## TiWN3 (Cmcm), (023) surface
DFT (r2SCAN) results
surface formation energy: 1.13 J/m²

## TaSn<sub>11</sub>Mg<sub>5</sub>CuO<sub>30</sub> (Cm)
hybrid DFT (HSE06) results
mean atomic volume: 13.0 Å3/atom

## Li3CaYSiN4 (C2/m)
hybrid DFT (HSE06) results
calculated bandgap energy: 2.70 eV

## LiLa2CoO6 (P21/c)
DFT (r2SCAN) results
density: 6.57 g/cc
E<sub>coh</sub> per atom: 5.71 eV per atom

## Sc2HfGe4Se9 (P-1)
r2SCAN+rVV10 results
density: 5.49 g/cc
E<sub>compound</sub> − E<sub>competing</sub> phases: 69 meV/atom
E<sub>coh</sub> per atom: 4.44 eV per atom

## CuFeS2 (I-42d)
DFT (r2SCAN) results
mean atomic volume: 17.9 Å3/atom
experimental value: volume = 18.22 Å³/atom (diffraction)

## In<sub>4</sub>Ag<sub>3</sub>O<sub>8</sub> (R-3m)
DFT (r2SCAN) results
density: 7.41 g/cc
E<sub>compound</sub> − E<sub>competing</sub> phases: 156 meV/atom
electronic density of states at the Fermi level N(E<sub>F</sub>): 0.47 per eV per atom

## MnN (C2)
DFT (r2SCAN) results
mean atomic volume: 9.4 Å3/atom

## MnMo<sub>4</sub>SiB<sub>2</sub> (I4/mcm)
DFT (r2SCAN) results
density: 8.37 g/cc
E<sub>compound</sub> − E<sub>competing</sub> phases: -6 meV/atom
E<sub>coh</sub> per atom: 5.81 eV per atom
electronic density of states at the Fermi level N(E<sub>F</sub>): 0.53 per eV per atom

## Zr<sub>3</sub>InTe<sub>6</sub> (P-31m)
r2SCAN+rVV10 results
mean atomic volume: 34.0 Å3/atom

## AlBe<sub>2</sub>Zn<sub>12</sub>Mg<sub>4</sub>CuTe<sub>20</sub> (P1)
hybrid DFT (HSE06) results
calculated bandgap energy: 2.35 eV

## Cu<sub>16</sub>Y<sub>7</sub>LiO<sub>32</sub> (P2)
hybrid DFT (HSE06) results
calculated bandgap energy: 1.52 eV

## B2 RuHf
DFT (r2SCAN) results
modulus of rigidity (G): 109 GPa
elastic modulus: 278 GPa

## Ir<sub>2</sub>Si<sub>2</sub>O<sub>7</sub> (C2/m)
DFT (r2SCAN) results
density: 7.53 g/cc
E<sub>compound</sub> − E<sub>competing</sub> phases: 333 meV/atom
E<sub>coh</sub> per atom: 5.63 eV per atom

## LuCs<sub>2</sub>F<sub>5</sub> (Cmcm)
DFT (r2SCAN) results
modulus of rigidity (G): 10 GPa
elastic modulus: 28 GPa

## GaZn<sub>3</sub>Ir<sub>2</sub>Li<sub>2</sub> (Pn-3m)
DFT (r2SCAN) results
enthalpy of formation: -0.43 eV per atom

## AlMoCo<sub>2</sub> (Fm-3m), (331) surface
DFT (r2SCAN) results
surface formation energy: 2.78 J/m²

## Sr<sub>4</sub>Ce<sub>4</sub>O<sub>13</sub> (Pm)
DFT (r2SCAN) results
enthalpy of formation: -3.25 eV per atom

## Sn<sub>4</sub>In<sub>7</sub>Zn<sub>4</sub>MoSb<sub>15</sub>Br (P1), (001) surface
r2SCAN+rVV10 results
surface formation energy: 0.63 J/m²

## La6Cu5Sb8 (I-4), (121) surface
DFT (r2SCAN) results
surface formation energy: 0.91 J/m²

## Re<sub>5</sub>WHf<sub>2</sub>Y (Cmcm), (100) surface
DFT (r2SCAN) results
surface formation energy: 2.67 J/m²

## LaY2O4 (R-3m), (10-11) surface
DFT (r2SCAN) results
adsorption energy of intact H<sub>2</sub> (r²SCAN): -0.35 eV

## Hf2Ta4C5 (P3112)
DFT (r2SCAN) results
net spin moment: 0.00 μB/atom

## Na<sub>2</sub>SiO<sub>3</sub> (Cmc2<sub>1</sub>)
DFT-PBEsol results
calculated bandgap energy: 3.91 eV

## Mo<sub>2</sub>WCr<sub>2</sub>O<sub>12</sub> (Pbcn)
DFT (r2SCAN) results
largest atom-resolved magnetic moment: 2.31 μ_B
spontaneous magnetization: 0.00 T
energy advantage of parallel spin alignment over the best alternative arrangement: -16 meV per magnetic atom

## RhGeTe (Pbca)
hybrid DFT (HSE06) results
calculated direct band gap: 0.81 eV
calculated fundamental gap including spin–orbit effects: 0.65 eV

## SnIn<sub>2</sub>ZnO<sub>6</sub> (R3)
DFT (r2SCAN) results
bulk elastic modulus: 181 GPa

## GaIn<sub>3</sub>Pt<sub>4</sub>Ta<sub>4</sub> (P-43m)
r2SCAN+rVV10 results
mean atomic volume: 19.4 Å3/atom

## WTl<sub>2</sub>O<sub>4</sub> (P-3m1)
hybrid DFT (HSE06) results
calculated direct band gap: 4.41 eV
calculated fundamental gap including spin–orbit effects: 4.00 eV

## WBi<sub>2</sub>O<sub>6</sub> (P2<sub>1</sub>2<sub>1</sub>2<sub>1</sub>)
hybrid DFT (HSE06) results
net spin moment: 0.00 μB/atom

## In<sub>4</sub>HgTe<sub>3</sub> (P2/c)
r2SCAN+rVV10 results
modulus of rigidity (G): 12 GPa
elastic modulus: 34 GPa

## Ca<sub>8</sub>Mo<sub>7</sub>O<sub>32</sub>As (P-4)
r2SCAN+U results
enthalpy of formation: -2.58 eV per atom